(1 1 0) intermetallic MgAg2Cd surface (space group Fm-3m), 4.7 Å film; DFT-LDA; calculated band gap 0.0 eV
(11-20) GaAlAsSb surface (space group R3m), 8.4 Å film; HSE06@PBE; calculated band gap 1.4 eV
(1 0 0) In3PAsSb surface (space group Imm2), 10.9 Å film; DFT (PBE); calculated band gap 0.5 eV
cadmium hafnium chloride CdHfCl6 (space group R3), two-dimensional crystal, 3 layers; HSE06 hybrid DFT; calculated band gap 5.1 eV
hafnium platinum sulfide HfPt2S6 (space group P-31m), two-dimensional crystal, 2 layers; HSE06@PBE; calculated band gap 2.2 eV
(11-20) Al2AsBi surface (space group R3m), 4.2 Å film; HSE06 hybrid DFT; calculated band gap 2.1 eV
Ag2O3 (space group Fdd2), (010) surface, 6.5 Å film; PBE+D3; calculated band gap 0.1 eV
intermetallic Fe2CoNiAl4 (space group P4/mmm); WC; calculated band gap 0.0 eV
Zr3Ru3VSi2 (space group P-62m), (10-10) surface, 5.7 Å film; DFT (PBE); calculated band gap 0.0 eV
ε-FeSi (space group P213), (001) surface, 8.8 Å film; r2SCAN meta-GGA; calculated band gap 0.0 eV [observed: bulk FeSi (P213): band gap 0.06 eV (electrical transport)]
TiAsCl (space group P3m1), sheet, 3 layers; r²SCAN+rVV10; calculated band gap 0.6 eV
InSbSe3 (space group R3m), two-dimensional crystal, 1 layer; rVV10; calculated band gap 0.7 eV [observed: bulk InSbSe3 (α, orthorhombic): band gap 1.1 eV]
Sr2GaSbO6 (space group I4/m), (100) surface, 11.0 Å film; r2SCAN meta-GGA; calculated band gap 1.6 eV [observed: bulk Sr2GaSbO6 (B-site ordered tetragonal double perovskite, I4/m): band gap 3.83 eV (powder, 300 K, diffuse reflectance)]
Ga2AlN3 (space group Imm2), (010) surface, 14.3 Å film; HSE06@PBE; calculated band gap 3.3 eV [observed: Ga2AlN3 (alloy, P63mc): band gap 4.09 eV (film, photoluminescence peak)]
WSeS (space group C2/m), two-dimensional crystal, 2 layers; DFT (PBE); calculated band gap 1.3 eV [observed: WSeS (P3m1): optical gap 1.9 eV (film, 1 layer, 0 K, photoluminescence)]
Al6As4SbP (space group C222); HSE06@PBE; calculated band gap 1.8 eV
YAlO3 (space group R-3c); RPBE; calculated band gap 5.1 eV
HfMoN2 (space group P-6m2), (11-20) surface, 8.9 Å film; r2SCAN meta-GGA; calculated band gap 0.0 eV
(1 0 0) GeSc2Te4 surface (space group I-4m2), 5.9 Å film; DFT (PBE); calculated band gap 0.8 eV
magnesium mercury zinc sulfide MgHgZnS3 (space group P3m1), (11-20)-oriented surface, 7.9 Å film; HSE06@PBE; calculated band gap 2.8 eV
(0 0 1) GeSi3 surface (space group P2/m), 13.4 Å film, hydrogen-capped; PBE0@PBE; calculated band gap 2.0 eV
Hf2SnSiO8 (space group I-4m2); HSE03; calculated band gap 4.8 eV
h-ScN (space group P6_3/mmc); DFT-LDA; calculated band gap 0.3 eV [observed: ScN (Fm-3m): band gap 0.9 eV]
cesium potassium bromide CsKBr2 (space group R-3m), (11-20)-oriented surface, 5.0 Å film; PW91; calculated band gap 4.0 eV